When ZrSi (Fm-3m) is calculated with DFT-r2SCAN, the density is 5.024 g/cm³, the mean distance to the nearest neighbour is 2.702 Å, the lattice constant a is 5.403 Å and the mean distance from the Si site to its 6 nearest neighbours is 2.702 Å. When ZrSi (orthorhombic) is measured, the density is 5.66 g/cm³.
We ran DFT-r2SCAN on K₂GeBr₄ (C2/m) (-0.5% equibiaxial strain in (001)) and found that its volume is 31.8 Å³/atom.
When Pb₄ZnS₃Se₂ (I4mm) is calculated with PET-MAD-S 1.6 (machine-learned potential) (remark: without LO-TO splitting), the highest zone-center phonon frequency is 263 cm-1.
When Nb3CN2 (Cm) is calculated with DFT-PBEsol, the volume is 10.8 Å³/atom.
When Ga₅BP₆ (Pmm2) is calculated with GFN1-xTB (tight binding), the shear modulus (Hill average) is 40.15 GPa, the Young's modulus (Hill average) is 102.7 GPa, the Poisson's ratio (Hill average) is 0.279, the Vickers hardness (empirical estimate) is 6.062 GPa, the longitudinal speed of sound in a polycrystal is 5.982 km/s and the transverse speed of sound in a polycrystal is 3.314 km/s.
When Cs2Pd2PtSe4 (Fmmm) is calculated with DFT-PBEsol, the bulk modulus is 20 GPa.
We ran revTPSS on Mo (Im3̄m) (+0.5% [110] uniaxial strain) and found that its density of states within about 0.2 eV of the Fermi level is 0.611 states/eV per atom, its mean Fermi velocity is 7.987 10⁵ m/s, its Drude plasma energy (mean over directions) is 8.552 eV and its resistivity times mean free path, ρλ (mean over directions) is 6.186 10⁻¹⁶ Ω m². When Mo (Im-3m) is measured, the product of resistivity and mean free path is 6.2 10⁻¹⁶ Ω m² (film, 295 K, by Fuchs' model, Fuchs-Sondheimer fit of resistivity against thickness). When unstrained Mo (Im-3m) is measured, the plasma energy is 5.78 eV (from infrared Drude fit, optical).
We ran DFT-PBEsol on ZnAl₂GeN₄ (I4̄2m) and found that its formation energy is -0.88 eV/atom.
When In3AlP3Sb (R3m) (+3.38% shear strain between [0001] and [11-20]) is calculated with PET-OMat-S (machine-learned potential), the lowest optical phonon at the zone centre (negative if imaginary) is 32.93 cm⁻¹.
We ran PET-OMAD-S (machine-learned potential) on LuMo₅ (P4/mmm) (+0.5% [100] uniaxial strain) and found that its lowest optical phonon at the zone centre (negative if imaginary) is 75.14 cm⁻¹.
We ran M06-HF on B2Al4AsSb5 (P3m1) (+6.75% shear strain between [0001] and [1-100]) and found that its theoretical band gap is 4.59 eV.
When VF₂Cl₂ (P2/c) (P = 4.5 GPa) is calculated with HSE06+D3(BJ) (remark: without LO-TO splitting), the highest zone-center phonon frequency is 602 cm-1.
We ran optB88-vdW on Ge₅S₃Te₂ (C2/m) (remark: doubtful) and found that its mean electron effective mass is 0.13 m_e.
We ran OFR2 on Ta₄AuC₂S (P6̄m2) (remark: doubtful: it includes the strain energy of another functional's geometry) and found that its formation energy is -0.66 eV/atom.
When Sr2PdCuN (P4/mmm) is calculated with DFT-HSE06 (remark: doubtful), the theoretical smallest direct gap is 0.836 eV.
When ScSb2S4Br (C2/m) is calculated with DFT-PBEsol (remark: doubtful: it relaxed to a cell whose proportions differ from the given one's by over 8%; without LO-TO splitting), the highest zone-center phonon frequency is 301 cm-1.
When Ba₂GaTe₄ (P2₁/m) is calculated with PET-OMat-S (machine-learned potential), the elastic Debye temperature is 153.9 K.
We ran LAK on Hf₂GeN (P6₃/mmc) and found that its volume is 15.5 Å³/atom.
We ran r2SCAN+SOC on Zn₃Hg₃Se₅Te (P3m1) and found that its formation energy is -0.49 eV/atom.
When Al₂BAs₃ (I4̄m2) is calculated with PBEsol on HSE06 bands with spin–orbit coupling, the electron mobility at 300 K (mean over directions) is 423.7 cm²/(V s), the electron mobility at 300 K (in the basal plane) is 577.3 cm²/(V s), the electron mobility at 300 K (along c) is 116.5 cm²/(V s), the hole mobility at 300 K (mean over directions) is 623.3 cm²/(V s), the hole mobility at 300 K (in the basal plane) is 685.8 cm²/(V s) and the hole mobility at 300 K (along c) is 498.4 cm²/(V s).
We ran DFT-PBEsol on LaLuCo₂Si₂ (Imma) (ε = +2.4% along [100], all other strain components zero) and found that its density of states within about 0.4 eV of the Fermi level is 0.732 states/eV per atom, its energy relative to the unstrained cell is 6.740 meV/atom and its uniaxial stress, positive in tension is 4.553 GPa.
We ran vdW-DF3-opt1 on NiAs-type NbS and found that its density of states within about 0.2 eV of the Fermi level is 0.673 states/eV per atom and its mean Fermi velocity is 5.120 10⁵ m/s.
When TiFe3CoAu (R3m) is calculated with DFT-r2SCAN (remark: doubtful), the density is 9.851 g/cm³, the mean distance to the nearest neighbour is 2.530 Å, the lattice constant a is 4.832 Å, the lattice constant c is 11.79 Å, the mean distance from Co to its 6 nearest neighbours is 2.409 Å and the mean distance from Fe to its 6 nearest neighbours is 2.414 Å.
We ran DFT-PBEsol on LaAuAl (P6̄2m) (lattice parameters set to LaNiAl values) (remark: doubtful) and found that its density of states within about 0.2 eV of the Fermi level is 0.351 states/eV per atom.